DFT results

HSEsol gives AlTlCu2Se4 [I-4] a theoretical band gap of 0.84 eV. LDA (VWN) predicts that In2Cu [Fm-3m] has a theoretical band gap of 0.00 eV. HLE17 predicts that In2SSe2 [Imm2] has a theoretical band gap of 1.32 eV. DFT-PBEsol predicts that NiFePt2Ca4N2 [I4/mmm] ((001) plane strained biaxially by +1.6%, remaining dimensions unchanged) has a theoretical band gap of 0.00 eV. HISS+SOC gives SnPdS4 [C2/m] a theoretical band gap of 1.35 eV. hybrid DFT (HSE06) gives Ga3In2P4As [Imm2] a theoretical band gap of 1.75 eV. hybrid DFT (HSE06) gives PdPt3Zn4 [P4/mmm] (on the lattice of PdAu3Zn4) a theoretical band gap of 0.00 eV. DFT-PBEsol predicts that vacancy-ordered double perovskite Cs2TeBr6 [Fm-3m] (on the lattice of Cs2TeCl6) has a theoretical band gap of 1.57 eV. When unstrained Cs2TeBr6 (Fm-3m) is measured, the optical gap is 1.9 eV (powder, absorption edge).